{"compound": "wurtz-stannite Cu2ZnGeSe4", "method": "DFT-r2SCAN", "calculated lowest direct bandgap [eV]": 0.205, "experimental value": "Cu2ZnGeSe4 (I-4): band gap = 1.38 eV (powder, diffuse reflectance)"}
{"compound": "CdGaAlSe2TeS", "space_group": "P1", "method": "evGW@r2SCAN", "calculated lowest direct bandgap [eV]": 2.857}
{"compound": "C3H3BrO2", "space_group": "Cmc21", "system": "at 4 GPa", "method": "DD-r2SCANH", "calculated lowest direct bandgap [eV]": 5.175, "optical transition energy (median) [eV]": 11.80}
{"compound": "zircon LuVO4", "system": "+3% biaxial strain in the (001) plane", "method": "DFT-PBEsol", "calculated lowest direct bandgap [eV]": 2.925, "experimental value": "unstrained LuVO4 (I41/amd): band gap = 3.79 eV (normal-incidence reflectance maximum)"}
{"compound": "Hg3Zn5S6Se2", "space_group": "P3m1", "method": "DFT-HSE06", "calculated lowest direct bandgap [eV]": 0.730}
{"compound": "Ba3Mg2Cu2As4", "space_group": "P-3m1", "system": "+2% uniaxial strain along [11-20]", "method": "DFT-HSE06", "calculated lowest direct bandgap [eV]": 1.245, "strain energy Es [meV atom⁻¹]": 2.716, "uniaxial stress (tension positive) [GPa]": 1.786}
{"compound": "Mg3P2O8", "space_group": "Cmce", "system": "+1% biaxial strain in the (001) plane", "method": "SG4", "calculated lowest direct bandgap [eV]": 5.290}
{"compound": "4H-Ge", "space_group": "P63/mmc", "method": "PBEsol0", "calculated lowest direct bandgap [eV]": 1.079}
{"compound": "CsRb2Au3Sb2", "space_group": "R-3m", "system": "on the lattice of CsK2Au3Sb2", "method": "HSE12", "calculated lowest direct bandgap [eV]": 1.839, "optical transition energy (median) [eV]": 3.666}
{"compound": "AgBiTe2", "space_group": "I-42d", "method": "N12-SX", "calculated lowest direct bandgap [eV]": 1.337, "directional harmonic mean hole mass ⟨1/mh*⟩⁻¹ [m₀]": 0.831, "experimental value": "AgBiTe2 (rocksalt (B1), Fm-3m): band gap = 0.3 eV"}
{"compound": "InGa2Al3P6", "space_group": "P3m1", "method": "DFT-HSE06", "calculated lowest direct bandgap [eV]": 2.014, "directional harmonic mean hole mass ⟨1/mh*⟩⁻¹ [m₀]": 0.386}
{"compound": "C3Cl3BrN2S3", "space_group": "P21/m", "method": "TASK", "calculated lowest direct bandgap [eV]": 2.264}